Computed values

* Fe2Co4CdSi (R-3m): PET-OMat-S (machine-learned potential) (remark: without LO-TO splitting) maximum zone-center phonon frequency (no LO-TO splitting) 373 cm-1
* CaCdBr4 (#12): PET-OMat-S+D3(BJ) (machine-learned potential) B0 17 GPa
* TiO2 (#154): GFN1-xTB (tight binding) volume per atom 17 Å^3/atom [expt.: TiO2 (P42/mnm): volume = 10.38 Å³/atom (diffraction)]
* NbW (#65), +0.75% uniaxial strain parallel to [010]: DFT (PBEsol) volume per atom 16 Å^3/atom
* 2H-CuGaO2, (0001) biaxial strain, ε = +1.6%: AM05 lowest optical phonon frequency at Γ (imaginary shown as negative) 41.62 cm-1
* Ag3Cu4Al3 (#156), (0001) biaxial strain, ε = +3%: DFT (PBEsol) volume per atom 15 Å^3/atom
* shandite-type Co3Sn2S2, (0001) biaxial strain, ε = -0.5%: HSE06 hybrid DFT maximum local spin moment 0.512 μ_B [expt.: Co3Sn2S2 (R-3m): ordered moment = 0.28 μB (for Co, roughly, at 8 K, by neutron diffraction, on co-aligned single crystals)]
* SnSi5C6 (#156), +2.4% uniaxial strain parallel to [0001]: DFT (PBE) volume per atom 12 Å^3/atom